Simulation summary

Calculations on cubic AgAuMgSn in F-43m with PET-MAD-S 1.6 (machine-learned potential) yield a formation energy of -0.2 eV atom⁻¹.
With PBEsol0, we obtain for orthorhombic FeLi2O3 in Cmc2_1 a magnetic moment of 0.0 Bohr magnetons per atom.
Calculations on Ba2Si3Ge in Imm2 with DFT-PBEsol yield a volume of 25 Å³/atom.
With DFT-PBE, we obtain for orthorhombic BiO4Re in Cmcm (-1% [001] uniaxial strain) an electronic DOS in a window of about ±0.4 eV centered on the Fermi energy of 0.231 states/eV per atom.
Measurements on BaTiO3 (P4mm) at ambient pressure find a volume of 12.85 Å³/atom (diffraction). Calculations on tetragonal barium titanium oxide in P4mm (at 4 GPa) with MACE-MPA-0 (machine-learned potential) yield a volume of 13 Å³/atom.
With DFT (r2SCAN), we obtain for tetragonal lutetium orthotantalate (LuTaO4) in I4_1md (remark: doubtful: it includes the strain energy of another functional's geometry) a formation energy of -3.5 eV atom⁻¹.
Calculations on MnRhNiSn in F-43m (at 20 GPa) with DFT-PBEsol yield an electronic DOS in a window of about ±0.2 eV centered on the Fermi energy of 0.696 states/eV per atom, a Fermi velocity averaged over the Fermi surface of 4.091 10⁵ m/s, a spin polarization near EF of -31.59 % and a largest single-site spin moment (m_max) of 3.428 μB.
With PBEsol+D3, we obtain for cubic diindium sulfide (In2S) in Pn-3m an electronic DOS in a window of about ±0.2 eV centered on the Fermi energy of 1.140 states/eV per atom.
With CHGNet 0.3.0 (machine-learned potential), we obtain for rhombohedral CoRh in R-3m (+1.5% (0001) biaxial strain) an energy difference ΔE with respect to the unstrained lattice of 5.944 meV per atom and a half-trace of the in-plane stress tensor (compression negative) of 4.556 GPa.
Calculations on orthorhombic ordered Sn0.75Si0.25O2 in Pmmm (-1% (010) biaxial strain) with DFT-PBE yield a maximum distance from Si to its first-shell neighbors of 1.930 Å and an εzz (z normal to the (010) plane) of 0.422 %.
With DFT-PBEsol, we obtain for rhombohedral AsCa3O8P in R3m a theoretical density of 3.768 g cm⁻³, a nearest-neighbor distance averaged over all atoms of 1.779 Å, a length of lattice vector a of 5.372 Å, a unit-cell edge length c of 18.73 Å and a ⟨dNN⟩ (As site, 4-fold coordination) of 1.699 Å.
Calculations on monoclinic ordered Mg0.5Zn0.5O in C2/m with DFT-PBE (remark: doubtful: it includes the strain energy of another functional's geometry) yield a formation energy of -2.0 eV atom⁻¹.
Calculations on γ-MoC in P-6m2 (+1% uniaxial strain along [0001], other dimensions held) with MACE-MPA-0 (machine-learned potential) (remark: without LO-TO splitting) yield an ω_max(Γ) of 494 cm^-1.
With DFT-PBE, we obtain for rock-salt KCl in Fm-3m (-3.6% biaxial strain in the (001) plane) (remark: doubtful) an energy difference ΔE with respect to the unstrained lattice of 13.36 meV per atom.
With DFT-PBE, we obtain for InGaPAs in Pmm2 (remark: without LO-TO splitting) an ω_max(Γ) of 306 cm^-1.
Calculations on trigonal C5Mo2TaW2 in P3m1 (ordered P3m1 structure with 7% unlike-atom pairs) with DFT-PBEsol yield a volume of 10 Å³/atom.